Simulation summary

compound, space group, case, functional, remark, volume per atom [Å3/atom], lab value
Mg3In3Si2, Pm, -, PET-MAD-S 1.6 (machine-learned potential), -, 22, -
NaCl-type cadmium sulfide, -, -, r2SCAN meta-GGA, -, 20, CdS (F-43m): volume = 24.81 Å³/atom (diffraction)
magnesium arsenide (Mg3As2), No. 224, -, GGA-PBEsol, -, 23, volume = 22.70 Å³/atom (diffraction)
Mg2SeS, P4/mmm, 1 + 1 superlattice, GGA-PBEsol, -, 19, -
Mg2CdZnSe4, No. 12, -, GGA-PBEsol, -, 20, -
HfZrN2, C2/m, -, GGA-PBEsol, -, 12, -
ZnSnO2, No. 99, 3/3 superlattice, PBE+D3(BJ), -, 16, -
AgCuPdSn, No. 31, -, MACE-MPA-0 (machine-learned potential), -, 17, -
calcium chloride (CaCl2), No. 225, -, CHGNet 0.3.0 (machine-learned potential), -, 26, CaCl2 (Pnnm): volume = 28.09 Å³/atom (diffraction)
GaBIn2P4, No. 115, 3/3 superlattice, PET-MAD-S 1.6 (machine-learned potential), -, 20, -
SrZn2N2, No. 164, -, GGA-PBE, -, 14, -
CrFeTe2, No. 59, 2/2 superlattice, SevenNet-l3i5 (machine-learned potential), -, 21, -
ZrTaSi2, No. 31, -, PET-MAD-S 1.6 (machine-learned potential), -, 16, -
V2GaP, No. 194, -, GGA-PBE, -, 15, -
ordered SrSe0.5S0.5, No. 123, 3/3 superlattice, PET-MAD-S 1.6+D3(BJ) (machine-learned potential), -, 29, -
Al2Ga2P2AsSb, No. 81, 2/2 superlattice, PET-OMat-S (machine-learned potential), -, 24, -
cubic SrZrO3, Pm-3m, -, SevenNet-0 (machine-learned potential), -, 15, SrZrO3 (Pnma): volume = 13.79 Å³/atom (diffraction)
ZrCrN2, No. 123, -, GGA-PBE, -, 11, -
SrMg2Bi2, P-3m1, -, MACE-MPA-0 (machine-learned potential), -, 33, -
Li2Al3Ag3, No. 59, 2/2 superlattice, r2SCAN meta-GGA, -, 16, -
ordered Hf0.5Ti0.5Ge, No. 38, -, r2SCAN+rVV10, doubtful, 17, -
CdHg2Zn3Se3S3, No. 8, 1/1 superlattice, Stillinger-Weber (force field), -, 24, -
Ba4BiSb, No. 123, 2/2 superlattice, PET-OMAD-S (machine-learned potential), -, 42, -
TiWAl2Co2, No. 44, 1/1 superlattice, MACE-MPA-0 (machine-learned potential), -, 13, -